First-principles data

[DFT (PBEsol)] WGeV [I4mm]: bulk modulus = 223 GPa
[DFT (PBEsol)] InScAl2N4 [R-3m]: volume per atom = 10.1 Å³ per atom
[DFT (PBE)] BaPb2As2 [P-3m1] (remark: without LO-TO splitting): highest phonon wavenumber at q = 0 (without LO–TO splitting) = 127 cm-1
[PET-OMAD-S (machine-learned potential)] alpha-magnesium dihydride: elastic constant C44 = 32.37 GPa, Hill-averaged Poisson ratio = 0.261, polycrystalline longitudinal sound velocity = 8.041 km s⁻¹, transverse wave speed c_T in a polycrystalline solid = 4.571 km s⁻¹, Debye temperature derived from elastic moduli = 701.6 K
[DFT (PBEsol)] CsCl-type ruthenium monoaluminide, uniaxial strain ε = +1.6% along [110]: volume per atom = 13.3 Å³ per atom [expt.: unstrained RuAl (Pm-3m): volume 13.39 Å³/atom (diffraction)]
[revPBE] Al2AsSb [P-4m2]: harmonic mean of the directional hole effective masses = 0.202 m_e
[DFT (PBE)] zinc telluride (ZnTe): calculated bandgap energy = 1.11 eV [expt.: band gap 2.26 eV (298 K)]
[PET-OMAD-S (machine-learned potential)] LuIn3 [Pm-3m]: G_H = 19.61 GPa, Young's modulus (Voigt–Reuss–Hill average) = 53.29 GPa, elastic constant C11 = 80.60 GPa, elastic constant C12 = 53.88 GPa, elastic constant C44 = 25.37 GPa, Hill-averaged Poisson ratio = 0.358
[PBE+D4] aluminium (Al), -0.75% (001) biaxial strain: calculated bandgap energy = 0.00 eV [expt.: unstrained Al (Fm-3m): band gap 0 eV (a metal, no gap)]
[DFT (PBEsol)] CaPd2As2 [I4/mmm]: volume per atom = 18.6 Å³ per atom
[SCAN] InGa2AlP4 [P-4m2]: calculated E_g (direct) = 1.761 eV
[WC] K2PdBr4 [P4/mmm], +2% uniaxial strain along [001]: calculated E_g (direct) = 1.228 eV [expt.: unstrained K2PdBr4 (P4/mmm): optical gap 1.82 eV (single crystal, 8 K, optical absorption)]